MACE-MPA-0 (machine-learned potential) run on tetragonal double perovskite Sr2GaSbO6 finished: average volume per atom = 13 A^3/atom
DFT-PBEsol run on orthorhombic ZrSi2O6 [C222], -1.2% isotropic strain within the (001) plane finished: average volume per atom = 17 A^3/atom
DFT-PBEsol run on hexagonal Ta4MnS8 [P63/mmc], [1-100]–[11-20] shear strain: +3% (remark: not the ground state) finished: density of states within about 0.4 eV of the Fermi energy = 0.383 states/eV per atom, spin polarisation in the vicinity of the Fermi level = 24.94 %, largest local spin magnetic moment μ_spin = 3.187 μB, E_strained − E_unstrained = 3.691 meV/atom, stress in shear = 2.331 GPa; vs measured: unstrained Mn0.25TaS2 (alloy): ordered moment 4.2 μB (for Mn, 4.2 K)
MACE-MPA-0 (machine-learned potential) run on omega-Ti, +0.8% isotropic strain within the (11-20) plane (remark: without LO-TO splitting) finished: highest optical phonon frequency at Γ = 175 1/cm
DFT-PBEsol run on Ge5Si7 [P3m1], +1% uniaxial strain along [1-100] finished: E_strained − E_unstrained = 1.000 meV/atom, σ_uniaxial (tensile > 0) = 1.490 GPa
GW (G₀W₀@PBE) run on zinc-blende GaSb [F-43m], at 3 GPa finished: computed bandgap energy = 1.0 eV; vs measured: GaSb (zincblende, F-43m) at ambient pressure: band gap 0.81 eV (4 K)
rev-vdW-DF2 run on monoclinic ordered GeS0.25Se0.75 [Cc] finished: calculated density = 5.098 g/cc, mean nearest-neighbour distance = 2.540 Å, a-axis lattice constant = 7.692 Å, lattice constant b = 21.79 Å, c lattice constant = 5.805 Å, cell angle beta (conventional cell) = 131.5 deg
RPBE run on Y3InN4 [R-3m] finished: computed Eg (direct) = 1.543 eV
DFT (LDA) run on GaAlNAs [P3m1] finished: density of states within about 0.2 eV of the Fermi energy = 0.150 states/eV per atom
CHGNet 0.3.0 (machine-learned potential) run on Mo2C [Pbcn], at 5 GPa finished: softest optical mode frequency at q = 0 (negative if unstable) = 79.12 1/cm
DFT-PBEsol run on orthorhombic Y3TaO7 [Cmcm], at 16 GPa finished: a-axis lattice constant = 7.124 Å, lattice constant b = 10.17 Å, c lattice constant = 7.281 Å, calculated density = 7.044 g/cc, mean nearest-neighbour distance = 2.048 Å, shortest bond length from O to its first coordination sphere = 1.944 Å
MACE-MPA-0+D3(BJ) (machine-learned potential) run on AsCl3 [P212121] (remark: without LO-TO splitting) finished: highest optical phonon frequency at Γ = 406 1/cm
DFT-PBE run on tetragonal La3FeAl2O9 [P4/mmm], at 8 GPa (remark: doubtful: the k-mesh, or the interpolation on it, may be too coarse) finished: largest local spin magnetic moment μ_spin = 2.127 μB
DFT (LDA) run on 3C-SiC [F-43m] finished: computed Eg (direct) = 4.515 eV; vs measured: smallest direct gap 5.8 eV (3C, X5v-X1c critical point transition, assigned with band calculation, reflectivity)
DFT-PBE run on orthorhombic Ta3S2 [Aem2], +3% isotropic strain within the (100) plane finished: distance from S to its farthest first-shell neighbor = 2.544 Å, εzz (z normal to the (100) plane) = -1.341 %
DFT-PBE run on TiZrN2 [P4/mmm] finished: density of states within about 0.2 eV of the Fermi energy = 0.426 states/eV per atom, mean Fermi speed = 7.185 10⁵ m/s
DFT-PBEsol run on trigonal ZrMoN2 [P-3m1], at 2.5 GPa finished: average volume per atom = 11 A^3/atom
DFT (LDA) run on InAl3C3 [P-6m2], +0.5% uniaxial strain along [0001] finished: a-axis lattice constant = 3.374 Å, c lattice constant = 9.400 Å, calculated density = 4.153 g/cc, mean nearest-neighbour distance = 2.002 Å, shortest bond length from C to its first coordination sphere = 1.948 Å, distance from C to its farthest first-shell neighbor = 2.125 Å
DFT-r2SCAN run on trigonal AgCuBr2 [P3m1] finished: softest optical mode frequency at q = 0 (negative if unstable) = 20.13 1/cm
PBE+U run on tetragonal Ca4Cr3O10 [I4/mmm] finished: magnetization M = 0.4 Bohr magnetons per atom
PET-OMat-S (machine-learned potential) run on orthorhombic IrCo7Si4 [Pmm2] finished: average volume per atom = 11 A^3/atom
DFT-PBE run on tetragonal BaSrTi2O6 [P4mm], [100] axis strained uniaxially by -1.2% (remark: without LO-TO splitting) finished: highest optical phonon frequency at Γ = 773 1/cm
DFT-PBEsol run on ScInNb2S4Se4, sheet, +1% biaxial strain in its plane finished: E_vac − EF = 5.6 eV
rev-vdW-DF2 run on hexagonal TiMoSe2Te2 [P-6m2], in the WMoSe2Te2 lattice finished: density of states within about 0.2 eV of the Fermi energy = 0.516 states/eV per atom